- ordered Sr1.5Ca0.5Zn [P4/mmm, tetragonal], (110) slab, 10.9 Å thin film: HSE12s mean density of states in a window of roughly ±0.2 eV centred on E_F 0.849 states/eV per atom
- Fe5Ir7 [Cmmm]: r2SCAN (remark: not the ground state) net spin moment 1.28 Bohr magnetons per atom
- PtLa2Si2 [C2/m, monoclinic]: PBEsol lowest zone-centre optic mode frequency (negative when imaginary) 49.03 cm^-1
- Au6Pd2Cr [C2/m, monoclinic]: PBEsol (remark: not the ground state) polycrystalline longitudinal elastic wave velocity v_l 3.756 km s⁻¹, v_t (polycrystal) 1.628 km s⁻¹, θ_D^el 216.8 K
- La2InScSe6 [Pm, monoclinic]: rev-vdW-DF2 (remark: doubtful) electron band mass 0.32 m_e
- WZrGe [Pnma, orthorhombic]: HSEsol+SOC mean density of states in a window of roughly ±0.4 eV centred on E_F 0.308 states/eV per atom
- GaFeCr2N [P4/mmm, tetragonal], neutral antisite Fe on the Ga sublattice (Fe_Ga), 30-atom simulation cell: HSEsol net spin magnetic moment per cell 53.81 Bohr magnetons, largest local spin magnetic moment μ_spin 3.139 Bohr magnetons
- GaIn2As3 [Pm, monoclinic], neutral In vacancy (V_In) (site 2 of 4), 24-atom supercell, referenced to the pure elements: PBEsol (remark: doubtful) defect formation enthalpy ΔH_f 3.08 eV
- In2GaAl2As5 [Imm2]: PET-OMAD-S (machine-learned potential) θ_D^el 280.8 K
- scheelite-type VYO4 [I41/a, tetragonal], substitutional In impurity at the vanadium site (In_V), on 1 of 4 sublattice sites: HSE06 calculated width of the largest electronic gap close to E_F 1.948 eV, calculated ε(lowest unoccupied) − ε(highest occupied) 1.837 eV, net spin magnetic moment per cell 2 Bohr magnetons, largest local spin magnetic moment μ_spin 0.615 Bohr magnetons [measured: undoped VYO4 (I41/amd): optical gap = 3.7 eV (powder, 295 K, inflection point of the photoluminescence excitation edge)]
- PdMnTe4 [P2/m, monoclinic]: PBEsol V/N 23.9 Å^3/atom
- 6R-TaS2, substitutional Ge impurity at the S site (Ge_S) (site 3 of 4), on 1 of 16 sublattice sites: r2SCAN+D3(BJ) mean density of states in a window of roughly ±0.4 eV centred on E_F 0.477 states/eV per atom
- Sr2TeBr2 [R-3m, rhombohedral], two-dimensional crystal, N = 3 layers: r2SCAN ionization potential 6.13 eV
- InSc2Mg [Fm-3m, cubic], substitutional Zn impurity at the Mg site (Zn_Mg), on 1 of 8 sublattice sites: r2SCAN mean density of states in a window of roughly ±0.4 eV centred on E_F 0.725 states/eV per atom
- NbSe2 [P63/mmc, hexagonal], substitutional Si impurity at the Se site (Si_Se) (site 2 of 2), on 1 of 32 sublattice sites: TM (remark: doubtful: it includes the strain energy of another functional's geometry) substitutional energy 2.65 eV
- CsBF4 [Pnma, orthorhombic], (010) slab, 8.7 Å thin film: vdW-DF3-opt1 EA 1.58 eV